3R-tantalum carbosulfide / optB86b-vdW / crystal density 9.14 g/cm^3 / formation energy with respect to competing phases -44 meV per atom / DOS at the Fermi level 0.28 per eV per atom
Li2Ni12Si7 (P-6) / r2SCAN / crystal density 6.12 g/cm^3 / formation energy with respect to competing phases 16 meV per atom / atomisation energy per atom 4.85 eV per atom / DOS at the Fermi level 0.38 per eV per atom
La₃GaO₆ (Cmc2₁, no. 36) / r2SCAN / crystal density 6.12 g/cm^3 / formation energy with respect to competing phases -6 meV per atom / atomisation energy per atom 6.51 eV per atom
Tm₃NiRhIn₄ (P-6, no. 174) / r2SCAN+rVV10 / crystal density 9.91 g/cm^3 / formation energy with respect to competing phases 25 meV per atom / DOS at the Fermi level 0.44 per eV per atom
Ni₃PdSi₄ (P2₁/m, no. 11) / r2SCAN / crystal density 6.48 g/cm^3 / formation energy with respect to competing phases 31 meV per atom / atomisation energy per atom 5.04 eV per atom / DOS at the Fermi level 0.27 per eV per atom
LaPtGeSi (Cmcm) / r2SCAN / crystal density 8.87 g/cm^3 / formation energy with respect to competing phases -52 meV per atom / atomisation energy per atom 5.64 eV per atom / DOS at the Fermi level 0.32 per eV per atom
MgAl₂GeN₄ (I-42m, no. 121) / r2SCAN / crystal density 3.89 g/cm^3 / formation energy with respect to competing phases 38 meV per atom / atomisation energy per atom 5.14 eV per atom
PtGe₄ (Ccce, no. 68) / r2SCAN / crystal density 9.07 g/cm^3 / formation energy with respect to competing phases 161 meV per atom / atomisation energy per atom 4.27 eV per atom / DOS at the Fermi level 0.16 per eV per atom
YAlSe₃ (Pm, no. 6) / r2SCAN+rVV10 / crystal density 4.22 g/cm^3 / formation energy with respect to competing phases 25 meV per atom / atomisation energy per atom 4.81 eV per atom
tantalum (Ta) (R-3m, no. 166) / r2SCAN / crystal density 16.18 g/cm^3 / formation energy with respect to competing phases 109 meV per atom / atomisation energy per atom 7.86 eV per atom / DOS at the Fermi level 0.80 per eV per atom [expt.: Ta (Im-3m): cohesive energy = 8.1 eV per atom (0 K); Ta (bcc, Im-3m): density = 16.65 g/cm³]
Sr₅Ta₄O₁₅ (P-3m1, no. 164) / r2SCAN / crystal density 7.27 g/cm^3 / formation energy with respect to competing phases 14 meV per atom / atomisation energy per atom 6.79 eV per atom
InAl₂P₃ (Cc, no. 9) / r2SCAN+rVV10 / crystal density 3.31 g/cm^3 / formation energy with respect to competing phases 3 meV per atom / atomisation energy per atom 4.07 eV per atom
Y₅Sb₄S (I4/m, no. 87) / r2SCAN+rVV10 / crystal density 5.75 g/cm^3 / formation energy with respect to competing phases 23 meV per atom / atomisation energy per atom 5.16 eV per atom / DOS at the Fermi level 0.21 per eV per atom
5H-CaAlSi / r2SCAN / crystal density 2.38 g/cm^3 / formation energy with respect to competing phases -3 meV per atom / atomisation energy per atom 3.90 eV per atom / DOS at the Fermi level 0.37 per eV per atom
HfTa₄B₆ (Cmmm, no. 65) / r2SCAN / crystal density 13.46 g/cm^3 / formation energy with respect to competing phases 12 meV per atom / atomisation energy per atom 7.77 eV per atom / DOS at the Fermi level 0.15 per eV per atom
wurtzite BP (P63mc) / r2SCAN+rVV10 / crystal density 2.98 g/cm^3 / formation energy with respect to competing phases 14 meV per atom / atomisation energy per atom 5.41 eV per atom [expt.: BP (F-43m): cohesive energy = 5.14 eV per atom (with the zero-point energy taken out); BP (cubic, F-43m): density = 2.97 g/cm³ (theoretical density)]